HSEsol gives alpha-TiCr2 (biaxially strained by -1.5% in the (001) plane) a volume of 12.5 Å3/atom. In the lab, unstrained TiCr2 (P63/mmc) shows a volume of 14.05 Å³/atom (diffraction).
GGA-PBEsol gives tetragonal Al4 Fe5 Si1 (space group P4/mmm) (biaxially strained by +1.5% in the (110) plane) a lowest zone-center optical phonon frequency (negative if imaginary) of 104.5 cm^-1.
r²SCAN gives K2CdSiTe4 (space group I-42m) (+2.4% shear strain between [110] and [001]) an energy relative to the unstrained structure of 0.537 meV per atom and a τ of 0.214 GPa.
DD-r2SCANH predicts that cubic Ni4 O8 Si1 Sn1 (space group F-43m) (pressure: 4 GPa) has a calculated VBM–CBM gap of 3.51 eV.
r²SCAN gives CdIn2GeAs4 (space group I-42m) (on the lattice of CdIn2SiAs4) a calculated VBM–CBM gap of 0.22 eV.
r2SCAN+rVV10 gives monoclinic Mg1 Pb1 S4 Sn1 Zn1 (space group P2/m) (+2.4% axial strain in the [010] direction) a volume of 21.1 Å3/atom.
GGA-PBEsol predicts that TaNbNi (space group P4/nmm) has a DOS within ~0.4 eV of EF of 0.844 states/eV per atom.
r²SCAN gives rhombohedral Ba2 Cl6 Cs1 Na1 (space group R3) (remark: without LO-TO splitting) a highest-frequency Γ mode without LO–TO splitting of 219 cm^-1.